| formula | symmetry | system | experiment | method | remark | result |
|---|---|---|---|---|---|---|
| MgPbO₂ | - | ultrathin sheet, +3% biaxial strain in its plane | - | PBE0@PBE | doubtful | electron affinity (EA) 1.51 eV |
| Pb₂ZrSnO₆ | P4mm | +1% biaxial strain in the (110) plane | - | HSE06@PBE | - | calculated E_g 3.45 eV |
| NiPt₃Si₄ | I4mm | - | - | revTPSS | - | electronic DOS in a window of about ±0.2 eV centered on the Fermi energy 0.182 states/eV per atom |
| LiBiO2 | R-3m | - | - | DFT-PBE | doubtful: the cell is unstable against strain in DFT | elastic tensor component C11 140.9 GPa; elastic tensor component C12 69.53 GPa; elastic tensor component C13 34.27 GPa; elastic tensor component C33 95.70 GPa; elastic tensor component C44 15.84 GPa |
| CrSnO₃ | R3 | - | - | PET-OMat-S (machine-learned potential) | not the ground state | V/N 12.1 Å^3/atom |
| RbYSn₂O₆ | I-42m | - | - | DFT-PBEsol | - | V/N 13.0 Å^3/atom |
| P | Cmce | +0.5% biaxial strain in the (010) plane | unstrained P (orthorhombic A17 black phosphorus, Cmce): highest zone-centre phonon = 467 cm⁻¹ (Raman) | DFT (LDA) | without LO-TO splitting | highest-frequency Γ mode without LO–TO splitting 443 cm-1 |
| NiAg3 | P4/mmm | - | - | EAM (force field) | - | Hill-averaged shear modulus G_H 36.08 GPa; polycrystalline Young's modulus (Hill) 97.64 GPa; polycrystalline Poisson's ratio ν (Hill average) 0.353; speed of sound (longitudinal, polycrystalline) 3.988 km/s; polycrystalline shear wave velocity 1.900 km/s; θ_D^el 253.1 K |
| LiInS2 | Pna21 | +1.5% shear strain between [100] and [010] | LiInS2 (Pna21): highest zone-centre phonon = 400 cm⁻¹ (at room temperature, by infrared reflectivity, on a single crystal) | DFT-PBE | without LO-TO splitting | highest-frequency Γ mode without LO–TO splitting 361 cm-1 |
| Na₂TaNbO₆ | P4/mmm | -2% biaxial strain in the (001) plane | - | PET-OMat-S (machine-learned potential) | - | V/N 12.3 Å^3/atom |
| delafossite silver indium oxide | R-3m | -0.5% biaxial strain in the (0001) plane | - | DFT-PBEsol | - | out-of-plane strain ε_⊥ for the (0001) orientation 0.286 % |
| AgCu₂Sb | P3m1 | +1.5% uniaxial strain along [11-20] | - | DFT (LDA) | - | electronic DOS in a window of about ±0.4 eV centered on the Fermi energy 0.356 states/eV per atom |
| PtIrGeSi | Pmn2₁ | -2% uniaxial strain along [010] | - | CHGNet 0.3.0 (machine-learned potential) | - | V/N 15.7 Å^3/atom |
| WGeC₂ | P3m1 | - | - | SCAN | doubtful: it includes the strain energy of another functional's geometry | ΔH_f 0.64 eV atom⁻¹ |
| VMoGe₂Si₂ | F222 | - | - | DFT-r2SCAN | - | V/N 14.0 Å^3/atom |
| Ge₂ZrTiO₆ | P4/mmm | - | - | DFT (LDA) | - | ΔH_f -2.27 eV atom⁻¹ |
| PtSb | Fm-3m | - | - | DFT (LDA) | - | electronic DOS in a window of about ±0.2 eV centered on the Fermi energy 0.476 states/eV per atom; avg. Fermi velocity v_F 11.35 10⁵ m/s |
| Tl₂BiSbS₄ | C2/m | - | - | PET-OMAD-S (machine-learned potential) | - | frequency of the lowest Γ-point optical mode (negative values denote imaginary frequencies) 37.80 cm-1 |
| GeSi₃C₄ | Amm2 | - | - | DFT-PBEsol | - | ΔH_f -0.11 eV atom⁻¹ |
| Sc2YN3 | I4/mmm | - | - | DFT-PBE | - | V/N 12.7 Å^3/atom |
| HfZrGe₂O₈ | C222 | - | - | CHGNet 0.3.0 (machine-learned potential) | - | V/N 12.8 Å^3/atom |
| HfZrTi₂N₄ | Cccm | - | - | MACE-MPA-0 (machine-learned potential) | - | Hill-averaged shear modulus G_H 132.1 GPa; polycrystalline Young's modulus (Hill) 338.2 GPa; highest Γ-point phonon frequency of the simulation cell 585.4 cm-1; energy per atom referenced to the I-4m2 atomic arrangement -8.963 meV atom⁻¹; polycrystalline Poisson's ratio ν (Hill average) 0.280; speed of sound (longitudinal, polycrystalline) 7.316 km/s |
| ZrGe₃O₈ | Pm | on the lattice of ZrTi3O8 | - | DFT-PBEsol | - | nearest-neighbor distance averaged over all atoms 1.838 Å; ⟨d_NN⟩ (Ge site, 5-fold coordination) 1.876 Å |
| HfTaWN₃ | Imm2 | - | - | DFT-PBEsol | - | calculated E_g 0.00 eV |
| SrCaSTe | R3m | +2% uniaxial strain along [0001], other dimensions held | - | DFT-PBE | - | nearest-neighbor distance averaged over all atoms 3.058 Å; minimum distance from S to its nearest neighbors 2.994 Å; longest S–X distance (X = first-shell neighbor) 3.072 Å |
| W₄Se₇Te | Cm | +1.6% uniaxial strain along [010] | - | GFN1-xTB (tight binding) | - | orientationally averaged effective hole mass (harmonic average) 0.867 m0; energy difference ΔE with respect to the unstrained lattice 2.573 meV atom⁻¹; uniaxial stress σ (positive in tension) 2.668 GPa |
| Ni3Cu3Sb2 | Pmm2 | - | - | DFT-PBEsol | - | V/N 13.2 Å^3/atom |
| wurtzite AlAs | P63mc | - | - | GFN1-xTB (tight binding) | - | elastic tensor component C44 22.07 GPa |
| α-cristobalite silicon dioxide | P4₁2₁2 | +2.25% shear strain between [110] and [001] | unstrained SiO2 (P42/mnm): optical gap = 8.75 eV (single crystal, 290 K, optical absorption threshold) | HSE06@PBE | - | calculated direct band gap 7.390 eV |
| PtO₂ (platinum(IV) oxide) | - | ultrathin sheet, -1.6% biaxial strain in its plane | - | PW91 | - | electron affinity (EA) 5.47 eV |
| Na₃Cl₂I | P-6m2 | - | - | MACE-MPA-0+D3(BJ) (machine-learned potential) | - | frequency of the lowest Γ-point optical mode (negative values denote imaginary frequencies) 50.84 cm-1 |
| ZnO (zinc(II) oxide) | - | +1.5% biaxial strain in the (0001) plane | unstrained ZnO (P63mc): band gap = 3.4 eV (298 K) | GW (G0W0 from PBEsol) | - | calculated direct band gap 2.051 eV |